Measurements on ZnSnO3 (phase not stated) find a band gap of 3.5 eV (1e+20 carriers per cm³). HSE06@PBE gives ZnSnO3 in C2/m, no. 12 a calculated bandgap of 3.47 eV.
MACE-MPA-0 (machine-learned potential) gives Co5Ag2Cu in P3m1 (-2.25% biaxial strain in the (0001) plane) an energy relative to the unstrained structure of 15.21 meV/atom and an average in-plane normal stress (+ tensile, − compressive) of -8.775 GPa.
PET-OMat-S (machine-learned potential) gives YRe2SiC in Cmcm, no. 63 (+0.75% strain applied along the [100] axis) an energy relative to the unstrained structure of 0.452 meV/atom and a uniaxial tensile stress (negative in compression) of 1.335 GPa.
r²SCAN+rVV10 predicts that WMoTe4 in P-6m2, no. 187 (P = 3 GPa) (remark: without LO-TO splitting) has a highest phonon wavenumber at q = 0 (without LO–TO splitting) of 296 cm^-1.
DFT (PBEsol) predicts that KLaTi2O6 in Amm2 (-2% uniaxial strain along [100]) has an atomic volume of 11.7 Å³ per atom.
In the lab, Ba2ZrTiO6 (alloy, Pm-3m) at ambient pressure shows a band gap of 3.3 eV (diffuse reflectance). optB86b-vdW gives Ba2ZrTiO6 in Pmm2, no. 25 (P = 12 GPa) a calculated bandgap of 2.32 eV.
As measured, GaAs (F-43m) at ambient pressure has a volume of 22.59 Å³/atom (diffraction). DFT (PBEsol) gives ZB GaAs (P = 3 GPa) (remark: doubtful) an atomic volume of 22.2 Å³ per atom.
revPBE gives MgCdHg4O6 in P3m1 an atomic volume of 17.6 Å³ per atom.
DFT (PBEsol) gives a nanosheet of Bi3SbTe6 an a of 4.309 Å, a lattice parameter b of 7.474 Å, an average nearest-neighbor distance of 3.037 Å and a thickness d from the bottommost to the topmost atom of 7.484 Å.
DFT (PBE) predicts that CuTlO2 in P4/mmm (at 12 GPa, started as P4/mmm) has an a of 3.906 Å, a cell length c of 3.193 Å, a density of 10.22 g/cm3, an average nearest-neighbor distance of 2.096 Å and a d_min(Cu–any atom) of 1.953 Å.
CHGNet 0.3.0 (machine-learned potential) predicts that Mo5As4 in I4/m, no. 87 (+1.12% shear, axes [100] and [001]) has an energy relative to the unstrained structure of 0.114 meV/atom and a shear stress τ of 0.194 GPa.
PBE0 gives TiSiC2 in R3m, no. 160 (lattice parameters set to HfSiC2 values) a calculated bandgap of 2.65 eV.